Calculated properties

Crystal & Space group & Case & experimental value & Method & Mean atomic volume [Å^3/atom] \\
\hline
WTaS$_4$ & Pmmn & - & - & r2SCAN+rVV10 & 18.7 \\
TiV2C & Cmcm & - & - & r2SCAN & 11.4 \\
NiRe$_3$ & Pmmn & - & - & r2SCAN+rVV10 & 13.5 \\
BiLu$_{15}$O$_{16}$Se$_8$ & Cm & - & - & r2SCANh & 16.4 \\
Ba4Mg & C2/m & - & - & r2SCAN & 58.1 \\
nickel orthovanadate & Cmce & - & volume 10.70 Å³/atom (299 K, diffraction) & r2SCAN & 10.5 \\
SnZr$_3$O$_8$ & P$\bar{1}$ & - & - & r2SCAN & 11.8 \\
Y$_2$GeAs & Cmcm & - & - & r2SCAN & 23.9 \\
Ag2PdF4 & I4/mmm & - & - & r2SCAN+rVV10 & 14.6 \\
β-BiCsS$_2$ & - & - & - & r2SCAN+rVV10 & 33.2 \\
Lu$_2$H$_3$ & P4$_2$/mcm & - & - & r2SCAN & 12.6 \\
CoNbO4 & C2/m & - & volume 11.76 Å³/atom (diffraction) & r2SCAN & 11.7 \\
EuZn2Sn2 & P4/nmm & - & - & r2SCAN+rVV10 & 23.2 \\
gamma-tricalcium phosphate & - & - & volume 11.42 Å³/atom (diffraction) & r2SCAN & 11.4 \\
HfMn$_8$Ca$_8$Si$_7$O$_{32}$ & Cm & - & - & HSE06 & 13.0 \\
SrPdZn & Pnma & no spin & - & r2SCAN & 22.2 \\